DFT results

[PET-OMat-S (machine-learned potential)] Ti₂ZnAl (P4/mmm, #123), (110) facet, 7.9 Å film: surface energy = 1.58 J/m2
[BLYP+D3] K₂CdSbH (P2₁/m, #11), (010) facet, 4.8 Å film (remark: doubtful: it includes the strain energy of another functional's geometry): surface energy = 0.42 J/m2
[N12] NbMo₂Se₄Te₂, Cr_{Mo} center (next to 6 Se) in a sheet, 1 in 6 (remark: doubtful: it includes the strain energy of another functional's geometry): substitution energy = 0.77 eV
[HSE12] Pt3TeS2Se3 (Cm), sheet, 2 layers: calculated band gap = 1.26 eV
[HISS] V₄N₃, (100) film, about 8 Å thick, with Nb for the outermost V: calculated band gap = 0.00 eV
[DFT-r2SCAN] copper(II) molybdate-III, Al_{Cu} center, 1 in 4 (remark: not the ground state): net spin moment of the cell = 2 μB, largest spin moment on one atom = 0.552 μB
[WC] ZnHg2In3P3S3 (Cm) (remark: doubtful: it includes the strain energy of another functional's geometry): energy of mixing from HgInPS and ZnInPS in the R3m structure = -5.972 meV/atom
[DFT-r2SCAN] Co₇Ni₂Cu (P3m1, #156): lattice constant a = 2.471 Å, lattice constant c = 20.29 Å
[DFT-r2SCAN] PuMn₂Si₂ (I4/mmm, #139), (100) facet, 3.8 Å film (remark: doubtful): density of states within about 0.2 eV of the Fermi level = 0.789 states/eV per atom, spin polarisation near the Fermi level = 63.81 %, largest spin moment on one atom = 3.694 μB
[DFT-HSE06] layered perovskite K₂SrTa₂O₇, S_{O} center (site 1 of 3), 1 in 14: calculated widest gap near the Fermi level = 2.914 eV, calculated gap between filled and empty levels = 2.914 eV; vs observed: undoped K2SrTa2O7 (I4/mmm): band gap 3.8 eV (powder, diffuse reflectance)
[DFT-r2SCAN] Rh₆Zn₅B (Immm, #71), (010) facet, 8.9 Å film: surface energy = 1.93 J/m2
[SOGGA] ZrFe₁₀Si₂ (C2/m, #12): density of states within about 0.4 eV of the Fermi level = 0.980 states/eV per atom, spin polarisation near the Fermi level = -15.21 %, largest spin moment on one atom = 2.128 μB
[DFT (LDA)] Zn₆SSe₂Te₃ (Pm, #6), neutral V_{Zn} center (site 3 of 6), 24-atom cell (remark: doubtful: the moment doesn't fit the electron count, so bands are partly filled on this k-mesh): net spin moment of the cell = 0.663 μB, largest spin moment on one atom = 0.132 μB
[optPBE-vdW] Hf3ZrC2Sn2 (P3m1): density of states within about 0.4 eV of the Fermi level = 0.370 states/eV per atom
[DFT-PBEsol] CuAg3Zn2Zr2Se8 (C2): mean distance from Cu to its 4 nearest neighbours = 2.382 Å, mean distance from Ag to its 4 nearest neighbours = 2.606 Å
[HSE12s] NiCu₅Al₆ (Cmmm, #65), (010) facet, 6.2 Å film (remark: doubtful: it includes the strain energy of another functional's geometry): surface energy = 0.89 J/m2
[vdW-DF3-opt1] Zr₂CoNi (P2₁/m, #11), (100) facet, 9.8 Å film: work function = 3.84 eV
[DFT-PBEsol] Zr2Zn3 (Fdd2), (100) surface, 9.3 Å film: surface energy = 1.87 J/m2
[DFT-r2SCAN] CrRu5Al4 (P4/mmm), (101) surface, 11.6 Å film (remark: doubtful): density of states within about 0.2 eV of the Fermi level = 0.621 states/eV per atom, spin polarisation near the Fermi level = 23.49 %, largest spin moment on one atom = 2.423 μB
[DFT-r2SCAN] Sr4HgPb2 (R-3m): volume = 37.7 Å³/atom
[MACE-MPA-0 (machine-learned potential)] calcium silicon nitride (I4̄2d, #122), Bi_{Si} center, 1 in 16: substitution energy = 5.89 eV
[DFT-PBEsol] Pt₃Te₈ (R3̄, #148), (0001) facet, 7.2 Å film: density of states within about 0.2 eV of the Fermi level = 0.495 states/eV per atom
[DFT-r2SCAN] NbWMo₃ (I4mm, #107), (110) facet, 4.5 Å film: calculated band gap = 0.00 eV
[PET-OMat-S (machine-learned potential)] PbCd₄Te₅ (Imm2, #44), (100) facet, 6.9 Å film: surface energy = 0.18 J/m2
[DFT-HSE06] LaY₃Hf₃ZrO₁₄ (R3̄m, #166) (remark: doubtful: it includes the strain energy of another functional's geometry): energy of mixing from LaY3Hf4O14 and LaY3Zr4O14 in the R-3m structure = 0.626 meV/atom
[revPBE0] SrTiP₂O₈ (C2/c, #15): calculated widest gap near the Fermi level = 5.346 eV, calculated gap between filled and empty levels = 5.346 eV; vs observed: SrTiP2O8 (phase not stated): optical gap 3.6 eV (UV absorption edge, UV-Vis absorption)
[DFT-HSE06] Ta₂Ir₂Au (P4/mbm, #127), neutral V_{Au} center, 30-atom cell, from the pure elements (remark: doubtful: it includes the strain energy of another functional's geometry): formation energy = 1.92 eV
[DFT-PBEsol] Ge₂Sb₂Se₅ (Cm, #8): formation energy = -0.22 eV/atom
[OFR2] NiZnAs (P4/nmm, #129), neutral Zn_{Ni} center, 24-atom cell: density of states within about 0.4 eV of the Fermi level = 0.373 states/eV per atom
[rVV10] Hf₃Te₂ (I4/mmm, #139), Rh_{Hf} center (10-fold site), 1 in 15: lattice constant a = 3.676 Å, lattice constant c = 18.73 Å, mean distance from the doped site to its 10 nearest neighbours = 3.043 Å, change in volume per atom = -1.223 %
[r2SCAN+rVV10] SrPdAuAs2 (P4/nmm), (100) surface, 4.5 Å film (remark: doubtful): density of states within about 0.2 eV of the Fermi level = 0.350 states/eV per atom
[DFT-HSE06] Hf4Zr2CN5 (C2/m), (010) surface, 9.6 Å film (remark: doubtful: it includes the strain energy of another functional's geometry): surface energy = 2.95 J/m2